rev-vdW-DF2 run on monoclinic ZrPtS2Te2 in Pm, No. 6, Se atom occupying a Te lattice site (next to 2 Pt and 1 Zr), site fraction 1/8 finished: unit-cell parameter a = 6.148 angstrom, unit-cell parameter b = 3.752 angstrom, lattice constant c = 6.134 angstrom, ⟨d_NN⟩ (dopant site, 3-fold coordination) = 2.568 angstrom, per-atom volume change ΔV/V_0 = -1.415 %
DFT (PBE) run on HfTiH4 in R-3m, V substituting for Ti, 1 in 4 finished: unit-cell parameter a = 3.276 angstrom, lattice constant c = 15.38 angstrom, ⟨d_NN⟩ (dopant site, 8-fold coordination) = 1.903 angstrom, per-atom volume change ΔV/V_0 = -1.497 %
DFT (r2SCAN) run on VTaNbC3 in P3m1 finished: unit-cell parameter a = 3.107 angstrom, lattice constant c = 7.527 angstrom
DFT (PBEsol) run on tetragonal BeZnO2 in I-42d, No. 122 finished: unit-cell parameter a = 4.254 angstrom, lattice constant c = 7.937 angstrom, density = 4.920 g/cm3, ⟨d_NN⟩ = 1.737 angstrom, minimum interatomic distance = 1.659 angstrom
DFT (PBE) run on trigonal La4Y2O9 in P3m1, No. 156, Ba atom occupying a La lattice site (site 3 of 4), site fraction 1/12 finished: unit-cell parameter a = 3.868 angstrom, lattice constant c = 18.37 angstrom, ⟨d_NN⟩ (dopant site, 4-fold coordination) = 2.547 angstrom, per-atom volume change ΔV/V_0 = 1.183 %
DFT (r2SCAN) run on Hf4ZrC5 in C2/m finished: unit-cell parameter a = 10.92 angstrom, unit-cell parameter b = 3.292 angstrom, lattice constant c = 8.062 angstrom
DFT (PBEsol) run on Hf2GaSi in Pmn21 finished: unit-cell parameter a = 3.722 angstrom, unit-cell parameter b = 7.067 angstrom, lattice constant c = 5.298 angstrom, density = 10.84 g/cm3, ⟨d_NN⟩ = 2.586 angstrom
DFT (PBEsol) run on orthorhombic Sc3InN4 in Cmmm, No. 65 finished: unit-cell parameter a = 6.355 angstrom, unit-cell parameter b = 9.078 angstrom, lattice constant c = 3.203 angstrom
DFT (PBE) run on hexagonal Mn3Ir in P63/mmc, No. 194 (remark: doubtful: the run may have ended in a false, metastable or unconverged electronic or spin state) finished: unit-cell parameter a = 5.167 angstrom, lattice constant c = 4.041 angstrom
DFT (PBE) run on 6H-silicon carbide, B atom occupying a C lattice site (site 1 of 3), dopant: B, 16.7% finished: unit-cell parameter a = 3.104 angstrom, lattice constant c = 15.60 angstrom, ⟨d_NN⟩ (dopant site, 4-fold coordination) = 2.019 angstrom, per-atom volume change ΔV/V_0 = 3.384 %
DFT (PBEsol) run on monoclinic silica in C2, No. 5, Ge atom occupying a Si lattice site (site 2 of 3), site fraction 1/8 finished: unit-cell parameter a = 7.700 angstrom, unit-cell parameter b = 12.09 angstrom, lattice constant c = 4.959 angstrom, ⟨d_NN⟩ (dopant site, 4-fold coordination) = 1.739 angstrom, per-atom volume change ΔV/V_0 = 1.299 %
DFT (PBEsol) run on PtCoO2 delafossite finished: unit-cell parameter a = 2.806 angstrom, lattice constant c = 17.73 angstrom [experimental value: a = 2.823, c = 17.808 Å (delafossite, hexagonal setting, powder XRD)]
DFT (PBEsol) run on tetragonal AlGa3P4 in P-42m, No. 111, As atom occupying a P lattice site, doped at 1 in 16, biaxially strained by +2.4% in the (001) plane finished: unit-cell parameter a = 5.576 angstrom, lattice constant c = 5.349 angstrom, ⟨d_NN⟩ (dopant site, 4-fold coordination) = 2.447 angstrom, per-atom volume change ΔV/V_0 = 0.443 %
DFT (PBEsol) run on α-lithium aluminate in R-3m, No. 166 finished: unit-cell parameter a = 2.803 angstrom, lattice constant c = 14.19 angstrom, density = 3.401 g/cm3, ⟨d_NN⟩ = 1.962 angstrom, minimum interatomic distance = 1.915 angstrom [experimental value: a = 2.8, c = 14.216 Å (powder, X-ray diffraction), density 3.41 g/cm³ (α)]
DFT (PBEsol) run on Ru2GeSi in Pmn21 finished: unit-cell parameter a = 2.975 angstrom, unit-cell parameter b = 5.864 angstrom, lattice constant c = 6.375 angstrom, density = 9.045 g/cm3, ⟨d_NN⟩ = 2.455 angstrom, minimum interatomic distance = 2.436 angstrom
DFT (r2SCAN) run on trigonal HfNbCN in P3m1, No. 156, W atom occupying a Nb lattice site, dopant: W, 11.1% finished: unit-cell parameter a = 3.103 angstrom, lattice constant c = 5.443 angstrom, ⟨d_NN⟩ (dopant site, 6-fold coordination) = 2.196 angstrom, per-atom volume change ΔV/V_0 = -0.548 %
DFT (r2SCAN) run on trigonal InGa2AsSb2 in P3m1, No. 156, Te atom occupying a Sb lattice site (next to 1 Ga and 3 In), site fraction 1/8 finished: unit-cell parameter a = 4.358 angstrom, lattice constant c = 10.66 angstrom, ⟨d_NN⟩ (dopant site, 4-fold coordination) = 2.846 angstrom, per-atom volume change ΔV/V_0 = 1.157 %
DFT (PBE) run on MoSBr in F-43m finished: unit-cell parameter a = 10.06 angstrom, density = 5.417 g/cm3, ⟨d_NN⟩ = 2.496 angstrom, minimum interatomic distance = 2.351 angstrom
DFT (PBEsol) run on monoclinic GeSi2N4 in Pm, No. 6, O atom occupying a N lattice site (site 5 of 8), site fraction 1/16 finished: unit-cell parameter a = 7.754 angstrom, unit-cell parameter b = 2.991 angstrom, lattice constant c = 7.785 angstrom, ⟨d_NN⟩ (dopant site, 3-fold coordination) = 1.827 angstrom, per-atom volume change ΔV/V_0 = 1.337 %
PBE+D3(BJ) run on W4S5Se3 in P3m1, Ta substituting for W (site 4 of 4), 1 in 12 finished: unit-cell parameter a = 3.212 angstrom, lattice constant c = 24.62 angstrom, ⟨d_NN⟩ (dopant site, 6-fold coordination) = 2.498 angstrom, per-atom volume change ΔV/V_0 = 0.377 %
DFT (r2SCAN) run on TaC, (110) film, about 8 Å thick finished: unit-cell parameter a = 3.403 angstrom, unit-cell parameter b = 4.812 angstrom, ⟨d_NN⟩ = 2.035 angstrom, out-of-plane distance between the outermost atoms = 6.897 angstrom
rVV10 run on hexagonal WMoS4 in P-6m2, No. 187 finished: unit-cell parameter a = 3.214 angstrom, lattice constant c = 12.45 angstrom
DFT (r2SCAN) run on Hf2Ti2NbN5 in R3m finished: unit-cell parameter a = 3.114 angstrom, lattice constant c = 37.96 angstrom
DFT (PBEsol) run on hexagonal SiGe in P-6m2, No. 187, In atom occupying a Si lattice site (next to 4 Ge), dopant: In, 6.25% finished: unit-cell parameter a = 3.935 angstrom, lattice constant c = 12.99 angstrom, ⟨d_NN⟩ (dopant site, 4-fold coordination) = 2.548 angstrom, per-atom volume change ΔV/V_0 = 1.642 %
DFT (PBEsol) run on Cs2PtIBr3 in Amm2, Te substituting for I, 1 in 4 finished: unit-cell parameter a = 4.903 angstrom, unit-cell parameter b = 11.38 angstrom, lattice constant c = 10.63 angstrom, average distance from the dopant site to its nearest neighbor = 2.521 angstrom, per-atom volume change ΔV/V_0 = 0.375 %
DFT (r2SCAN) run on cubic barium hexaboride in Pm-3m, No. 221 finished: unit-cell parameter a = 4.268 angstrom [experimental value: a = 4.262 Å (D2_1)]
DFT (PBEsol) run on defect chalcopyrite zinc indium selenide, Hg atom occupying an In lattice site (site 1 of 2), site fraction 1/10 finished: unit-cell parameter a = 5.676 angstrom, lattice constant c = 11.45 angstrom, ⟨d_NN⟩ (dopant site, 4-fold coordination) = 2.648 angstrom, per-atom volume change ΔV/V_0 = -0.586 %
DFT (PBEsol) run on rhombohedral Al2AsSb in R3m, No. 160, Si atom occupying an Al lattice site (next to 1 As and 3 Sb), site fraction 1/14 finished: unit-cell parameter a = 4.178 angstrom, lattice constant c = 20.52 angstrom, ⟨d_NN⟩ (dopant site, 4-fold coordination) = 2.530 angstrom, per-atom volume change ΔV/V_0 = -0.752 %
DFT (PBE) run on orthorhombic gold(I) bromide in Fddd, No. 70, Se atom occupying a Br lattice site, doped at 1 in 16, biaxially strained by +2% in the (110) plane finished: unit-cell parameter a = 9.254 angstrom, unit-cell parameter b = 10.14 angstrom, lattice constant c = 10.97 angstrom, ⟨d_NN⟩ (dopant site, 2-fold coordination) = 2.370 angstrom, per-atom volume change ΔV/V_0 = -0.676 %
DFT (r2SCAN) run on TaW in Cmmm, Zr substituting for Ta, 1 in 16 finished: unit-cell parameter a = 3.229 angstrom, unit-cell parameter b = 4.641 angstrom, lattice constant c = 4.523 angstrom, ⟨d_NN⟩ (dopant site, 8-fold coordination) = 2.831 angstrom, per-atom volume change ΔV/V_0 = 0.567 %
DFT (PBEsol) run on orthorhombic TiNbSi4 in F222, No. 22, Zr atom occupying a Ti lattice site, site fraction 1/6 finished: unit-cell parameter a = 4.811 angstrom, unit-cell parameter b = 8.282 angstrom, lattice constant c = 8.602 angstrom, ⟨d_NN⟩ (dopant site, 14-fold coordination) = 2.875 angstrom, per-atom volume change ΔV/V_0 = 1.325 %
DFT (PBEsol) run on tetragonal RuNiGe2 in P4/mmm, No. 123 finished: unit-cell parameter a = 3.012 angstrom, lattice constant c = 5.738 angstrom, density = 9.730 g/cm3, ⟨d_NN⟩ = 2.551 angstrom, minimum interatomic distance = 2.533 angstrom